Computed values

PET-OMAD-S (machine-learned potential) predicts that L21 TiCu2Al (remark: without LO-TO splitting) has a maximum zone-center phonon frequency (no LO-TO splitting) of 282 cm⁻¹.
PET-MAD-S 1.6 (machine-learned potential) predicts that ordered In0.5Al0.5P0.5As0.5 in Pmm2, #25 (remark: without LO-TO splitting) has a maximum zone-center phonon frequency (no LO-TO splitting) of 417 cm⁻¹.
CAM-B3LYP+SOC gives Na2HfTeO6 in R-3, #148 (remark: without LO-TO splitting) a maximum zone-center phonon frequency (no LO-TO splitting) of 894 cm⁻¹.
DFT (PBEsol) predicts that CdSO4 in Cmcm (remark: without LO-TO splitting) has a maximum zone-center phonon frequency (no LO-TO splitting) of 1117 cm⁻¹.
PET-OMat-S (machine-learned potential) predicts that GaSi2Ge in R3m, #160 (remark: without LO-TO splitting) has a maximum zone-center phonon frequency (no LO-TO splitting) of 250 cm⁻¹.
Experimentally, unstrained C (diamond, Fd-3m) has a highest zone-centre phonon of 1332 cm⁻¹ (single crystal, Raman). PET-OMAD-S (machine-learned potential) predicts that cubic diamond (C) (shear strain of +1.12% between the [001] and [110] directions) (remark: without LO-TO splitting) has a maximum zone-center phonon frequency (no LO-TO splitting) of 1296 cm⁻¹.
hybrid DFT (HSE06) gives the sodium silver rhodium chloride Na2AgRhCl6 in R3, #146 (remark: without LO-TO splitting) a maximum zone-center phonon frequency (no LO-TO splitting) of 317 cm⁻¹.
DFT (PBEsol) predicts that Ti2Pt2Ni2InAl in P-4m2 (-1% uniaxial strain along [001]) (remark: without LO-TO splitting) has a maximum zone-center phonon frequency (no LO-TO splitting) of 326 cm⁻¹.
In experiments on As2Te3 (C2/m), the highest zone-centre phonon is 200 cm⁻¹ (alpha, monoclinic, powder, 300 K, Raman spectroscopy). DFT (LDA) predicts that alpha-As2Te3 in C2/m, #12 (remark: without LO-TO splitting) has a maximum zone-center phonon frequency (no LO-TO splitting) of 194 cm⁻¹.
MACE-MPA-0 (machine-learned potential) gives Cs2Sn2Cl5I in Amm2 (remark: without LO-TO splitting) a maximum zone-center phonon frequency (no LO-TO splitting) of 251 cm⁻¹.
Experiment gives unstrained GaS (β, P63/mmc) a highest zone-centre phonon of 360.6 cm⁻¹ (single crystal, 298 K, A1g, highest Raman-active mode, Raman scattering). SevenNet-0+D3(BJ) (machine-learned potential) predicts that beta-GaS in P63/mmc (+1% uniaxial strain along [11-20]) (remark: without LO-TO splitting) has a maximum zone-center phonon frequency (no LO-TO splitting) of 330 cm⁻¹.
DFT (PBEsol) gives the Zr-Nb-V-W compound ZrNbVW in F-43m, #216 (remark: without LO-TO splitting) a maximum zone-center phonon frequency (no LO-TO splitting) of 222 cm⁻¹.
PET-MAD-S 1.6 (machine-learned potential) predicts that the Zn-Al compound Zn4Al in C2/m, #12 (remark: without LO-TO splitting) has a maximum zone-center phonon frequency (no LO-TO splitting) of 238 cm⁻¹.
DFT (PBEsol) predicts that the Ti-Ir-Ag-Cu compound TiIrAgCu in F-43m, #216 (remark: without LO-TO splitting) has a maximum zone-center phonon frequency (no LO-TO splitting) of 243 cm⁻¹.
DFT (PBEsol) predicts that Ag2InSnSb2 in R3m (-2.25% uniaxial strain along [0001], other dimensions held) (remark: without LO-TO splitting) has a maximum zone-center phonon frequency (no LO-TO splitting) of 147 cm⁻¹.
PET-OMat-S (machine-learned potential) predicts that L12 Pt3Ag in Pm-3m (+2% uniaxial strain along [110], other dimensions held) (remark: without LO-TO splitting) has a maximum zone-center phonon frequency (no LO-TO splitting) of 182 cm⁻¹.
DFT (r2SCAN) gives In6N2P2SbAs in P1, #1 (remark: without LO-TO splitting) a maximum zone-center phonon frequency (no LO-TO splitting) of 513 cm⁻¹.
Measurements on AgAlO2 (3-layer polytype, R-3m) find a highest zone-centre phonon of 711 cm⁻¹ (powder, Raman). DFT (r2SCAN) predicts that 2H-AgAlO2 (remark: without LO-TO splitting) has a maximum zone-center phonon frequency (no LO-TO splitting) of 807 cm⁻¹.
rVV10 predicts that Na2CdSTe in P3m1, #156 (remark: without LO-TO splitting) has a maximum zone-center phonon frequency (no LO-TO splitting) of 240 cm⁻¹.
MACE-MPA-0 (machine-learned potential) gives the Ti-Ir compound TiIr in Cmmm, #65 (remark: without LO-TO splitting) a maximum zone-center phonon frequency (no LO-TO splitting) of 281 cm⁻¹.
DFT (r2SCAN) predicts that ordered Cs0.5Rb0.5SbF4 in C2, #5 (remark: without LO-TO splitting) has a maximum zone-center phonon frequency (no LO-TO splitting) of 571 cm⁻¹.
DFT (PBEsol) gives Rb3RhH6 in Fm-3m (-2.4% uniaxial strain along [110], other dimensions held) (remark: without LO-TO splitting) a maximum zone-center phonon frequency (no LO-TO splitting) of 1964 cm⁻¹.
DFT (r2SCAN) gives Rb2AuLiSe2 in C2/m (remark: without LO-TO splitting) a maximum zone-center phonon frequency (no LO-TO splitting) of 537 cm⁻¹.
MACE-MPA-0 (machine-learned potential) gives Ag2TeBr4I2 in I4/m (remark: without LO-TO splitting) a maximum zone-center phonon frequency (no LO-TO splitting) of 151 cm⁻¹.
hybrid DFT (HSE06) predicts that ordered In0.75Al0.25As in P3m1, #156 (remark: without LO-TO splitting) has a maximum zone-center phonon frequency (no LO-TO splitting) of 356 cm⁻¹.
DFT (PBEsol) predicts that ordered Ba0.5Sr0.5F in R-3m, #166 (+3% (0001) biaxial strain, out-of-plane dimension fixed) (remark: without LO-TO splitting) has a maximum zone-center phonon frequency (no LO-TO splitting) of 269 cm⁻¹.
PET-OMat-S (machine-learned potential) predicts that L12 NbRu3 (biaxially strained by -0.8% in the (111) plane) (remark: without LO-TO splitting) has a maximum zone-center phonon frequency (no LO-TO splitting) of 205 cm⁻¹.
DFT (PBEsol) predicts that SrB2PtO6 in R-3 (+1% biaxial strain in the (11-20) plane) (remark: without LO-TO splitting) has a maximum zone-center phonon frequency (no LO-TO splitting) of 1261 cm⁻¹.
DFT (r2SCAN) gives Sr2SnO2SeS in Cm (+1% biaxial strain in the (100) plane, other dimensions held) (remark: without LO-TO splitting) a maximum zone-center phonon frequency (no LO-TO splitting) of 590 cm⁻¹.
PET-OMAD-S (machine-learned potential) predicts that ordered Sc0.6Al0.4N in I4/mmm, #139 (remark: without LO-TO splitting) has a maximum zone-center phonon frequency (no LO-TO splitting) of 778 cm⁻¹.
MEAM (force field) gives fluorite-type PtAl2 in Fm-3m, #225 (-1.2% axial strain in the [111] direction) (remark: without LO-TO splitting) a maximum zone-center phonon frequency (no LO-TO splitting) of 412 cm⁻¹.
PET-OMat-S (machine-learned potential) predicts that the Ni-Cu-In compound NiCu3In2 in P-3m1, #164 (remark: without LO-TO splitting) has a maximum zone-center phonon frequency (no LO-TO splitting) of 189 cm⁻¹.